- InGaMgO4 in R3m, No. 160: DFT-PBEsol static relative permittivity 9.9
- rocksalt caesium fluoride in Fm-3m, No. 225: DFT-PBEsol static relative permittivity 10.1 [measured: static permittivity 8.08 (NaCl structure, 300 K, 500 Hz to 20 MHz)]
- ordered Ga0.25Al0.75P in Pmm2, No. 25, -0.75% biaxial strain parallel to (100): DFT-PBEsol static relative permittivity 11.0
- YAuO2 in P6_3/mmc, No. 194, uniaxial [11-20] strain of +3%, laterally clamped: DFT-PBEsol static relative permittivity 12.6
- BeCd3SeTe3 in Amm2, No. 38: DFT-PBEsol (remark: doubtful) static relative permittivity 11.2
- KCoO2 in P63/mmc: DFT-PBEsol (remark: doubtful) static relative permittivity 11.0
- NaCaP in F-43m: DFT-PBEsol static relative permittivity 10.2
- 4H-zinc monosulfide in P6_3mc, No. 186, under uniaxial strain of +1% in the [0001] direction: DFT-PBEsol static relative permittivity 9.0 [measured: unstrained ZnS (phase not stated): static permittivity 8.7 (polycrystal, static (0 Hz))]
- Ba2TlSbO6 in R-3, No. 148: AM05 (remark: doubtful) static relative permittivity 25.4
- InAlB2N4 in I-42m, No. 121: DFT-PBEsol static relative permittivity 13.6
- ScGaF6 in R-3: DFT-PBEsol static relative permittivity 7.2
- ordered MgP0.5As1.5 in Cmc2_1, No. 36: DFT-PBEsol (remark: doubtful) static relative permittivity 15.2
- KIrTe2 in P-3m1, No. 164: DFT-PBEsol (remark: doubtful) static relative permittivity 14.2
- zinc metasilicate in R32, No. 155, -1.5% biaxial strain parallel to (0001): DFT-PBEsol static relative permittivity 15.5
- CaB2S4 in Cccm: DFT-PBEsol static relative permittivity 9.1
- Cs2HfO3 in Cmcm, No. 63: r2SCAN+D3(BJ) static relative permittivity 11.8
- InYAl2N4 in P3m1, -1.5% biaxial strain in the (0001) plane: DFT-PBEsol (remark: doubtful) static relative permittivity 11.6
- lanthanum lutetium oxide in P3m1, No. 156, under uniaxial strain of -1.5% in the [11-20] direction: DFT-PBEsol static relative permittivity 21.1 [measured: unstrained LaLuO3 (perovskite, Pnma): static permittivity 22 (single crystal)]
- RbUO3Cl in P21/m, +1% uniaxial strain along [100]: DFT (r2SCAN) static relative permittivity 10.0
- Ca3Al3Si2TaO14 in P321: DFT-PBEsol static relative permittivity 17.1 [measured: static permittivity 15.3 (along c, 295 K, free)]
- LiNbRhTl in F-43m, No. 216: DFT-PBEsol (remark: doubtful) static relative permittivity 40.8
- CsCdP3O6 in R3: DFT-PBEsol static relative permittivity 7.8
- CsUO3Br in P2_1/m, No. 11, under uniaxial strain of +1% in the [010] direction: DFT-PBEsol static relative permittivity 10.8
- rutile (titanium(IV) oxide): DFT-PBEsol (remark: doubtful) static relative permittivity 442.2 [measured: static permittivity 85 (rutile, microwave substrate)]
- KTaSe2 in P6_3/mmc, No. 194: SG4 static relative permittivity 12.7
- CdPbSSe in R3m, No. 160, in the unit cell of MgPbSSe: DFT-PBEsol (remark: doubtful) static relative permittivity 47.4
- Cs2PbZn2S4 in C2/m, No. 12: DFT-PBEsol static relative permittivity 16.4
- SrBiPO6 in P312, No. 149: DFT-PBEsol static relative permittivity 12.3
- CdH2F4 in Fddd, No. 70: DFT-PBEsol static relative permittivity 8.5
- AlH3 in R-3c, at 20 GPa: DFT-PBEsol static relative permittivity 15.0
- InAl4P4As in I-4, No. 82: DFT-PBEsol static relative permittivity 11.4
- Li3NbO4 in I-42m: DFT-PBEsol static relative permittivity 6.4 [measured: Li3NbO4 (I-43m): static permittivity 15.8 (ceramic, at microwave frequency, sintered at 930 C for 2 h)]